Computed values

1. Sb2SeTe2, sheet, +2.25% biaxial strain in its plane: DFT-PBEsol total energy per atom referenced to zero strain 7.251 meV atom⁻¹, average in-plane stress σ_2D (+ tensile, − compressive) 1.691 N/m, directionally averaged hole effective mass (harmonic mean) 0.691 mₑ
2. Ruddlesden-Popper Fe2Sr3O6: PBE+U net spin moment 0.00 μ_B/atom
3. MoW3Se6Te2, sheet, +1% uniaxial strain in its plane, at right angles to a shortest lattice vector: DFT-PBEsol total energy per atom referenced to zero strain 0.950 meV atom⁻¹, in-plane uniaxial stress (+ tensile, − compressive) 1.106 N/m
4. orthorhombic BiNbO4 (bismuth niobate) (Cmmm, #65): DFT (LDA) calculated band gap 1.35 eV; vs measured: BiNbO4 (phase not stated): band gap = 3.5 eV
5. cubic CuBr (copper(I) bromide) (Pa-3, #205), pressurized to 4 GPa: PET-OMAD-S (machine-learned potential) mean atomic volume 18.3 Å3/atom; vs measured: CuBr (F-43m) at ambient pressure: volume = 23.09 Å³/atom (diffraction)
6. ZrSiO4 (Cmmm): DFT-PBE directionally averaged hole effective mass (harmonic mean) 1.746 mₑ
7. tetragonal IrTiO4 (I-4m2, #119), [110] axis strained uniaxially by -1%: DFT-PBE mean transverse normal strain 0.429 %
8. tetragonal Al3P2As (I-4m2, #119): GFN1-xTB (tight binding) (remark: without LO-TO splitting) highest-frequency Γ mode without LO–TO splitting 405 cm-1
9. cubic SiSb (Fm-3m, #225): DFT-r2SCAN (remark: doubtful: it includes the strain energy of another functional's geometry) formation energy per atom 0.35 eV per atom
10. trigonal Ni2IrSi6 (P-3m1, #164): PET-OMat-S (machine-learned potential) G_Hill 33.48 GPa, Young's modulus E in the Hill approximation 93.67 GPa, C11 194.1 GPa, C12 127.0 GPa, C13 131.6 GPa, C33 226.7 GPa
11. NiCl2 (nickel chloride), ultrathin sheet: TPSS VBM depth below vacuum 6.82 eV
12. wurtzite mercury telluride: PW91 calculated band gap 0.00 eV; vs measured: HgTe (F-43m): band gap = 0.0 eV (300 K)
13. rhombohedral PtCdH6 (R-3, #148), pressurized to 1.5 GPa: DFT (LDA) electron effective mass 0.37 mₑ
14. AlBNSb (P-6m2): vdW-DF-cx lowest q = 0 optical phonon frequency ν_opt (minus sign if imaginary) -279.5 cm-1
15. 2H-tin disulfide (P-3m1, #164), -1.2% (0001) biaxial strain: revPBE+D3(BJ) mean atomic volume 21.2 Å3/atom
16. triclinic W2NiLi2O8 (P-1, #2): DFT-PBEsol mean atomic volume 10.1 Å3/atom; vs measured: volume = 10.34 Å³/atom (diffraction)
17. monoclinic SnCu2Ag (Pm, #6), [001] axis strained uniaxially by +2.4%: PET-OMAD-S (machine-learned potential) mean atomic volume 15.4 Å3/atom
18. Ga6P5As (P3m1): DFT-PBE mean atomic volume 21.3 Å3/atom
19. ordered Hf0.5Zr0.5S2, ultrathin sheet: DFT-PBE directionally averaged hole effective mass (harmonic mean) 0.261 mₑ
20. V4Pb4O13 (P1): PBE+U maximum atom-resolved spin moment 1.000 μB
21. CdI2 (cadmium iodide), ultrathin sheet: HSE06@PBE calculated band gap 3.35 eV
22. rhombohedral Zr3La4O12 (R-3, #148), -1% (0001) biaxial strain: DFT-PBEsol calculated band gap 4.04 eV
23. tetragonal GaIn5P6 (P-4m2, #115): DFT (LDA) electron effective mass 0.04 mₑ
24. tetragonal Cr4LaC4 (P4_2/n, #86): DFT-PBE formation energy per atom 0.01 eV per atom